| compound | space group | case | method | remark | theoretical bandgap [eV] | experimental value |
|---|---|---|---|---|---|---|
| trigonal CrMoCN | P3m1 | -2% biaxial strain in the (0001) plane | HSE | - | 0.00 | - |
| In2SeS | P-3m1 | +1% biaxial strain in the (0001) plane, other dimensions held | HSE06@PBE | - | 1.11 | - |
| m-hafnium dioxide | - | - | HSE06@PBE | - | 5.86 | band gap 6.0 eV (monoclinic, approximate) |
| tetragonal PbSi$_5$N$_8$ | I$\bar{4}$ | - | GFN1-xTB (tight binding) | - | 2.32 | - |
| hexagonal NbMoSe$_2$Te$_2$ | P$\bar{6}$m2 | +2% biaxial strain in the (0001) plane | LDA | - | 0.00 | - |
| trigonal SnSSe | P$\bar{3}$m1 | on the lattice of WSSe | GGA-PBEsol | - | 0.00 | SnSSe (alloy, P-3m1): band gap 1.59 eV (nanostructure, diffuse reflectance) |
| InBAsBi | R3m | - | r²SCAN | - | 0.00 | - |
| rhombohedral Pt$_3$SSe$_5$ | R3 | - | r2SCAN+rVV10 | - | 0.00 | - |
| HfGeW2O10 | Pmm2, #25 | - | r²SCAN | - | 0.39 | - |
| KCl (muriate of potash) | - | -2.4% biaxial strain in the (001) plane | PBE0@PBE | - | 7.23 | unstrained KCl (Fm-3m): band gap 8.4 eV (direct) |
| hexagonal Ru$_2$P$_3$ | P6$_3$/mmc | - | GGA-PBE | - | 0.00 | - |
| cubic diamond (carbon) | - | -3% uniaxial strain along [001] | GLLB-SC | - | 4.27 | unstrained C (diamond, Fd-3m): band gap 5.4 eV (300 K) |
| orthorhombic FeSeS | Pmn2$_1$ | -2.4% biaxial strain in the (100) plane | GW (G0W0 from PBEsol) | - | 0.75 | - |
| CaSnO3 | R-3 | at 9 GPa | PBE+D3(BJ) | - | 3.14 | CaSnO3 (R-3) at ambient pressure: band gap 4.4 eV (powder, optical absorption) |
| GaSb (gallium(III) antimonide) | - | - | HSE | - | 0.29 | band gap 0.67 eV (298 K) |
| CuS | P42/mmc | -1.5% uniaxial strain along [110] | PBE+D4 | - | 0.00 | - |
| tetragonal Y$_4$Ga$_3$AlN$_8$ | P$\bar{4}$ | - | PBE0@PBE | - | 3.67 | - |
| monoclinic RuPtNi$_2$Ge$_4$ | Pm | - | LDA | - | 0.00 | - |
| monoclinic Hf$_2$Nb$_2$Mo$_2$C$_5$ | Cm | - | r²SCAN | - | 0.00 | - |
| elpasolite caesium silver indium chloride | - | at 1 GPa | PBE0@PBE | - | 3.09 | - |
| B2 NiAl | Pm-3m | at 8 GPa | PBE+D2 | - | 0.00 | NiAl (CsCl structure, Pm-3m) at ambient pressure: band gap 0 eV (metallic, no gap) |
| monoclinic WMoO$_6$ | P2$_1$/m | - | HSE | - | 2.18 | - |
| cubic HfZrPdAl | F$\bar{4}$3m | - | r²SCAN | - | 0.00 | - |
| monoclinic Ge$_3$SiO$_8$ | C2/m | +2.25% shear strain between [100] and [010] | PW91 | - | 2.34 | - |
| orthorhombic PbCd$_2$S$_3$ | Imm2 | - | HSE | - | 2.45 | - |
| Ge2SeTe | - | sheet, +6% biaxial strain in its plane | r2SCAN+rVV10 | - | 1.13 | - |
| tetragonal Fe$_2$CoAl | P4/mmm | +3% shear strain between [110] and [001] | GGA-PBEsol | - | 0.00 | - |
| tetragonal AlInN$_2$ | P$\bar{4}$m2 | - | GW (G0W0 from PBEsol) | - | 1.89 | Al0.5In0.5N (alloy, wurtzite, P63mc): optical gap 2.56 eV (film, sputtered on sapphire, degenerate n-type 10^20-10^21 cm-3, Burstein-Moss shifted) |
| trigonal TaSiC$_2$ | P3m1 | P3m1 order with 38% unlike pairs | r²SCAN | - | 0.00 | - |
| orthorhombic CdSn$_5$O$_6$ | Cmm2 | - | HSE | doubtful: the step to a band edge, which was taken from another method's bands, may not hold here | 0.56 | - |
| Al2AsSb | C222 | -4.5% uniaxial strain along [100], other dimensions held | HSE06@PBE | - | 1.48 | - |
| rhombohedral LiNbO$_3$ (LN) | R3m | - | B3LYP | - | 4.52 | LiNbO3 (R3c): band gap 4.0 eV (approximate value) |